Computed values

CsNaBr2 [P4/nmm], +1.5% biaxial strain in the (001) plane by HSE -> lattice constant a 5.539 Å, lattice constant c 10.56 Å, density 3.237 g/cm³, mean distance to the nearest neighbour 3.016 Å, shortest distance from Na to its first shell of neighbours 2.794 Å, longest distance from Na to its first shell of neighbours 2.911 Å
Li3MoO3H3 [R3] by GGA-PBEsol -> lattice constant a 5.145 Å, lattice constant c 12.82 Å, density 2.845 g/cm³, mean distance to the nearest neighbour 1.873 Å
TaSn3SSe7 [P3m1] by r²SCAN+D3(BJ) -> lattice constant a 3.724 Å, lattice constant c 24.77 Å, density 6.263 g/cm³, mean distance to the nearest neighbour 2.657 Å
AgZnNbO4 [I-4], -0.75% biaxial strain in the (001) plane by HSE -> lattice constant a 5.185 Å, lattice constant c 8.773 Å, density 4.649 g/cm³, mean distance to the nearest neighbour 1.937 Å, shortest distance from Ag to its first shell of neighbours 2.392 Å, longest distance from Ag to its first shell of neighbours 2.392 Å
PbHg2STe2 [P3m1] by GGA-PBEsol -> lattice constant a 4.750 Å, lattice constant c 9.969 Å, density 7.635 g/cm³, mean distance to the nearest neighbour 2.755 Å
AgCu3In3 [I4mm] by GGA-PBEsol (remark: doubtful: the k-mesh, or the interpolation on it, may be too coarse) -> lattice constant a 3.243 Å, lattice constant c 22.57 Å
iron disilicide (FeSi2) [Cmce], at 4 GPa by HSE -> lattice constant a 9.707 Å, lattice constant b 7.611 Å, lattice constant c 7.680 Å, density 5.245 g/cm³, mean distance to the nearest neighbour 2.283 Å, shortest distance from Fe to its first shell of neighbours 2.280 Å [lab value: FeSi2 (Cmce): a = 9.863, b = 7.791, c = 7.833 Å (diffraction, on the paper's own axes); FeSi2 (β, Cmce) at ambient pressure: density 4.93 g/cm³ (300 K)]
Zr8C4O [P-4m2] by r²SCAN -> lattice constant a 4.636 Å, lattice constant c 9.584 Å, density 6.399 g/cm³, mean distance to the nearest neighbour 2.278 Å
Au8InSn2 [C2/m] by GGA-PBEsol -> lattice constant a 15.26 Å, lattice constant b 4.135 Å, lattice constant c 6.719 Å, density 15.69 g/cm³, mean distance to the nearest neighbour 2.890 Å, β of the conventional cell 105.8 °
BaAgPO4 [P-42c] by r²SCAN -> lattice constant a 5.630 Å, lattice constant c 8.670 Å, density 4.111 g/cm³, mean distance to the nearest neighbour 1.812 Å
Fe4As3PSe4 [P1], P1 order with 50% unlike pairs by HSE -> lattice constant a 5.804 Å, lattice constant b 5.796 Å, lattice constant c 5.846 Å, density 7.302 g/cm³, mean distance to the nearest neighbour 2.308 Å
Nb4Al [Fmmm] by r²SCAN -> lattice constant a 3.405 Å, lattice constant b 4.439 Å, lattice constant c 23.18 Å, density 7.557 g/cm³, mean distance to the nearest neighbour 2.793 Å, shortest distance from Nb to its first shell of neighbours 2.790 Å
W2S3Se [R3m] by r²SCAN+D3(BJ) -> lattice constant a 3.200 Å, lattice constant c 75.41 Å, density 8.085 g/cm³, mean distance to the nearest neighbour 2.426 Å, shortest distance from Se to its first shell of neighbours 2.516 Å, longest distance from Se to its first shell of neighbours 2.517 Å
Mn14FeCo [P4/mmm] by GGA-PBEsol -> lattice constant a 4.873 Å, lattice constant c 6.919 Å, density 8.931 g/cm³, mean distance to the nearest neighbour 2.435 Å
La2Cu2AlGa5 [Amm2], -1.2% uniaxial strain along [001] by r²SCAN -> lattice constant a 6.103 Å, lattice constant b 6.094 Å, lattice constant c 10.27 Å, density 6.790 g/cm³, mean distance to the nearest neighbour 2.583 Å, shortest distance from Al to its first shell of neighbours 2.407 Å
1T-tantalum disulfide [P-3m1], -1.5% uniaxial strain along [11-20] by r²SCAN+D3(BJ) -> lattice constant a 3.361 Å, lattice constant c 5.937 Å, density 7.073 g/cm³, mean distance to the nearest neighbour 2.459 Å, shortest distance from S to its first shell of neighbours 2.459 Å, longest distance from S to its first shell of neighbours 2.466 Å [lab value: unstrained TaS2 (1T, P-3m1): a = 3.369, c = 5.894 Å (X-ray powder diffraction); unstrained TaS2 (1s, P-3m1): density 7.16 g/cm³ (x-ray)]
V3FeCo4 [I4/mmm] by GGA-PBEsol -> lattice constant a 3.535 Å, lattice constant c 13.95 Å, density 8.469 g/cm³, mean distance to the nearest neighbour 2.458 Å, shortest distance from Co to its first shell of neighbours 2.449 Å, longest distance from Co to its first shell of neighbours 2.549 Å
Ag3Mg2F7 [I4/mmm], at 16 GPa by r²SCAN -> lattice constant a 3.713 Å, lattice constant c 19.18 Å, density 6.345 g/cm³, mean distance to the nearest neighbour 1.987 Å, mean distance from the Mg site to its 6 nearest neighbours 1.872 Å
8H-zinc sulphide [P63mc], -1.2% biaxial strain in the (11-20) plane by HSE -> lattice constant a 3.809 Å, lattice constant c 24.76 Å, density 4.116 g/cm³, mean distance to the nearest neighbour 2.333 Å, shortest distance from Zn to its first shell of neighbours 2.333 Å, longest distance from Zn to its first shell of neighbours 2.342 Å [lab value: unstrained ZnS (8H, P63mc): a = 3.82, c = 24.96 Å; unstrained ZnS (phase not stated): density 4.09 g/cm³ (Irtran 2)]
Heusler-type trimanganese silicide, -1% uniaxial strain along [111] by GGA-PBEsol (remark: doubtful) -> lattice constant a 5.556 Å, density 7.471 g/cm³, mean distance to the nearest neighbour 2.386 Å, shortest distance from Mn to its first shell of neighbours 2.386 Å, longest distance from Mn to its first shell of neighbours 2.413 Å, mean transverse strain 0.236 % [lab value: unstrained Mn3Si (DO3, Fm-3m): a = 5.722 Å; unstrained Mn3Si (cubic, Fm-3m): density 6.6 g/cm³]
Sr2Zn4GeSi3 [P-4m2], +1% biaxial strain in the (001) plane by r²SCAN -> lattice constant a 4.344 Å, lattice constant c 10.44 Å, density 5.004 g/cm³, mean distance to the nearest neighbour 2.668 Å, shortest distance from Ge to its first shell of neighbours 2.587 Å, longest distance from Ge to its first shell of neighbours 2.587 Å
Ag2HfS2Se [C2/m], -2% uniaxial strain along [010] by HSE -> lattice constant a 19.72 Å, lattice constant b 3.771 Å, lattice constant c 7.431 Å, density 6.458 g/cm³, mean distance to the nearest neighbour 2.470 Å, shortest distance from Se to its first shell of neighbours 2.565 Å
magnesium indium sulfide (MgIn2S4) [P63mc], +0.5% uniaxial strain along [1-100] by r²SCAN+D3(BJ) -> lattice constant a 3.983 Å, lattice constant c 23.85 Å, density 3.886 g/cm³, mean distance to the nearest neighbour 2.475 Å, shortest distance from Mg to its first shell of neighbours 2.367 Å, longest distance from Mg to its first shell of neighbours 2.603 Å [lab value: unstrained MgIn2S4 (spinel, Fd-3m): density 4.132 g/cm³ (X-ray density)]
WFe3Si2 [P4/mmm], at 6 GPa by r²SCAN -> lattice constant a 2.701 Å, lattice constant c 8.930 Å, density 10.39 g/cm³, mean distance to the nearest neighbour 2.369 Å, shortest distance from W to its first shell of neighbours 2.612 Å, longest distance from W to its first shell of neighbours 2.701 Å
SmTi2GaN [P4/mmm], at 3 GPa by GGA-PBEsol -> lattice constant a 4.131 Å, lattice constant c 4.653 Å, density 6.898 g/cm³, mean distance to the nearest neighbour 2.289 Å, mean distance from the Ga site to its 12 nearest neighbours 3.048 Å
In2Al4PSb5 [Cm] by r²SCAN -> lattice constant a 22.71 Å, lattice constant b 4.384 Å, lattice constant c 7.596 Å, density 4.554 g/cm³, mean distance to the nearest neighbour 2.603 Å, β of the conventional cell 109.5 °
ZrTiSi2 [Pmm2] by r²SCAN -> lattice constant a 3.737 Å, lattice constant b 7.571 Å, lattice constant c 9.328 Å, density 4.914 g/cm³, mean distance to the nearest neighbour 2.650 Å, shortest distance from Ti to its first shell of neighbours 2.589 Å
Ca2PdRh3Ge2P2 [C2] by r²SCAN -> lattice constant a 5.788 Å, lattice constant b 10.11 Å, lattice constant c 5.797 Å, density 6.879 g/cm³, mean distance to the nearest neighbour 2.535 Å, β of the conventional cell 90.39 °
C8H7NO2 [P21] by r²SCAN+D3(BJ) (remark: doubtful: two programs disagree under rVV10) -> lattice constant a 4.198 Å
NbW2Ge2Si4 [Fmm2], -2.25% uniaxial strain along [010] by r²SCAN -> lattice constant a 4.652 Å, lattice constant b 7.855 Å, lattice constant c 13.93 Å, density 9.374 g/cm³, mean distance to the nearest neighbour 2.599 Å, shortest distance from Si to its first shell of neighbours 2.568 Å
Co3Pd4Ni [Pmm2], +0.5% uniaxial strain along [010] by GGA-PBEsol -> lattice constant a 2.648 Å, lattice constant b 4.252 Å, lattice constant c 9.042 Å, density 10.78 g/cm³, mean distance to the nearest neighbour 2.561 Å, shortest distance from Pd to its first shell of neighbours 2.554 Å
Ga7P2Bi2Sb3 [R3m], at 4 GPa by r²SCAN -> lattice constant a 4.156 Å, lattice constant c 71.57 Å, density 6.203 g/cm³, mean distance to the nearest neighbour 2.495 Å, shortest distance from Sb to its first shell of neighbours 2.567 Å, longest distance from Sb to its first shell of neighbours 2.615 Å